We ran optB88-vdW on intermetallic Ta3V2W (Cmmm) and found that its computed band-gap energy is 0.00 eV.
We ran HSEsol on InGa3P2Sb2 (Pm) (-1.5% uniaxial strain along [100]) and found that its cell volume per atom is 24.7 Å³/atom.
We ran DFT-r2SCAN on molybdenum silicide (MoSi) (P4/nmm) (remark: doubtful) and found that its Fermi-surface average of vF is 4.432 10⁵ m/s.
We ran PET-OMat-S (machine-learned potential) on Mg4Rb2KCsAs4 (I4mm) and found that its G_Hill is 15.23 GPa, its VRH-averaged elastic modulus E is 36.81 GPa, its C11 is 57.29 GPa, its C12 is 8.78 GPa, its C13 is 12.08 GPa and its C33 is 23.39 GPa.
We ran r2SCAN+D3(BJ) on SnZr2S3Se3 (P3m1) and found that its heat of formation is -1.30 eV per atom.
When NbRh3 (Pm-3m) (-2% biaxial strain in the (111) plane) is calculated with DFT-HSE06 (remark: without LO-TO splitting), the ω_max(Γ) is 270 1/cm.
When In2BNSb2 (Cm) is calculated with DFT-HSE06, the computed band-gap energy is 0.00 eV.
When intermetallic TiV2Ru (F-43m) (at 3 GPa) is calculated with PET-MAD-S 1.6 (machine-learned potential), the lowest q = 0 optical phonon frequency ν_opt (minus sign if imaginary) is 220.8 1/cm.
When YAlF6 (Fm-3m) (+3% biaxial strain in the (001) plane, other dimensions held) is calculated with DFT-r2SCAN, the mean nearest-neighbour (NN) spacing is 1.874 Å, the shortest bond length from Al to its first coordination sphere is 1.802 Å and the maximum first-shell Al–neighbour separation r_max is 1.854 Å.
We ran OFR2 on iron carbide (Fe2C) (I4/mcm) and found that its net magnetization is 1.30 μB/atom. In the lab, Fe2C (ε) shows a saturation moment per atom of 1.15 μB.
We ran DFT-HSE06 on MoPt2-type Pt2V (-2.25% biaxial strain in the (010) plane) and found that its lowest q = 0 optical phonon frequency ν_opt (minus sign if imaginary) is 111.0 1/cm.
We ran TM on half-Heusler IrNbGe (+1.5% uniaxial strain along [111]) and found that its cell volume per atom is 17.7 Å³/atom. As measured, unstrained IrNbGe (Pnma) has a volume of 15.52 Å³/atom (diffraction).
We ran N12 on Ba4PCl5 (Immm) (remark: doubtful: it includes the strain energy of another functional's geometry) and found that its heat of formation is -2.12 eV per atom.
We ran EAM (force field) on Ni3Cu (I4/mmm) and found that its lowest q = 0 optical phonon frequency ν_opt (minus sign if imaginary) is 199.8 1/cm.
We ran PET-MAD-S 1.6 (machine-learned potential) on Ga4P2AsSb (Pmm2) and found that its lowest q = 0 optical phonon frequency ν_opt (minus sign if imaginary) is 64.39 1/cm, its lattice thermal conductivity (κxx + κyy + κzz)/3 at 300 K is 26.12 W/(m·K) and its κl,avg (300 K, no isotope scattering) is 26.74 W/(m·K).
We ran DFT-r2SCAN on Ni2InAuSn2 (P-4m2) (on the lattice of Cu2InAuSn2) and found that its mean nearest-neighbour (NN) spacing is 2.690 Å and its average distance from the Ni site to its 8 nearest neighbors is 2.694 Å.
We ran HISS on rhombohedral TaBiBa2O6 (-2% biaxial strain in the (10-10) plane) (remark: doubtful: the cells may differ in a second way, such as a distortion that only some of them made, so their differences needn't come from the stated change) and found that its computed Eg (direct) is 3.825 eV. When TaBiBa2O6 (R-3) is measured, the band gap is 3.2 eV (film, 40 nm, optical absorption).
When Sc2PBi (P63/mmc) is calculated with OFR2, the near-Fermi-level density of states (DOS, window half-width ≈ 0.2 eV) is 0.475 states/eV per atom.
We ran DFT-HSE06 on manganese aluminum silicide (Mn2AlSi) (I4mm) and found that its lowest q = 0 optical phonon frequency ν_opt (minus sign if imaginary) is 181.9 1/cm.
We ran B1WC on Mg2GeO4 (I-42m) and found that its computed Eg (direct) is 5.413 eV. In experiments on Mg2GeO4 (spinel, Fd-3m), the optical gap is 5.1 eV (film, spectroscopic ellipsometry).
We ran DFT-r2SCAN on magnesium hafnium fluoride (MgHfF6) (R-3) and found that its direction-averaged optical dielectric constant is 1.931, its orientationally averaged refractive index in the long-wavelength limit is 1.389 and its refractive index difference ne − no is 0.000.
We ran DFT-PBEsol on SnMgBeSiP4 (I-4) and found that its lowest q = 0 optical phonon frequency ν_opt (minus sign if imaginary) is 112.0 1/cm, its direction-averaged optical dielectric constant is 10.10 and its orientationally averaged refractive index in the long-wavelength limit is 3.178.
When Rb2Cs2Br3I (Cmmm) is calculated with DFT-r2SCAN, the ρ_calc is 3.487 g/cc, the mean nearest-neighbour (NN) spacing is 3.586 Å, the lattice constant a is 10.24 Å, the cell parameter along the b axis is 14.62 Å, the lattice parameter c is 5.112 Å and the average nearest-neighbor distance around Rb (CN = 6) is 3.631 Å.
We ran DFT-r2SCAN on sodium tin bromide (Na2SnBr4) (Cmmm) and found that its electron effective mass is 0.57 m0.